Simulation summary

Rh1 Sc4 Zr1 (P4/mmm) was studied in PET-OMat-S (machine-learned potential), where its C44 equals 40.12 GPa, its ν_H equals 0.322, its longitudinal sound velocity v_l (polycrystalline) equals 4.804 km/s, its speed of sound (shear waves, polycrystal) equals 2.462 km/s and its Debye characteristic temperature from elastic data equals 293.1 K.
Au1 In1 (P6₃/mmc) was studied in HSE06 hybrid DFT, where its lowest Γ-point phonon frequency excluding acoustic modes (imaginary reported as negative) equals 56.92 cm^-1.
Cu3PSe4 (P-43m) was studied in DFT-LDA (remark: without LO-TO splitting), where its highest phonon wavenumber at q = 0 (without LO–TO splitting) equals 314 cm^-1.
Au2 Mo3 (I4/mmm) (using the Ta₃Au₂ cell parameters) was studied in optB86b-vdW, where its density of states within about 0.2 eV of the Fermi energy equals 0.755 states/eV per atom.
Nb1 Pd1 Ta2 (P4/mmm) was studied in HSE06 hybrid DFT, where its lowest Γ-point phonon frequency excluding acoustic modes (imaginary reported as negative) equals 90.14 cm^-1.
Within SevenNet-l3i5 (machine-learned potential), Ca1 Pd3 Sc2 (P4/mmm) (using the CaSc₂Ni₃ cell parameters) (remark: without LO-TO splitting) is found to have a highest phonon wavenumber at q = 0 (without LO–TO splitting) of 268 cm^-1.
MgIr3 (Imm2) was studied in r2SCAN meta-GGA, where its longest Mg–X distance (X = first-shell neighbor) equals 2.813 Å.
Ga2AlSb2As (Imm2) was studied in LMBJ, where its calculated band gap E_g equals 1.25 eV.
Within HSE06+BSE, gamma-magnesium orthogermanate is found to have a BSE refractive index at 589 nm of 1.857. When it is measured, the refractive index is 1.769 (powder, at 589 nm, grain immersion in white light).
Within HSE06 hybrid DFT, Mo1 Sn1 Y1 (P4/nmm) is found to have a ΔE_f of -0.28 eV per atom.
Cd3 Pb1 Se3 Te1 (Pmm2) (under biaxial strain of -1.5% in the (010) plane) was studied in optPBE-vdW, where its volume per atom equals 34.0 Å^3/atom.
B4 Ca2 Co4 N1 O1 (Cmmm) was studied in PBEsol+DMFT, where its maximum long-time d-shell magnetic moment in the paramagnetic phase equals 0.184 μB, its maximum instantaneous local moment of a d shell equals 1.408 μB and its quasiparticle mass enhancement equals 1.450.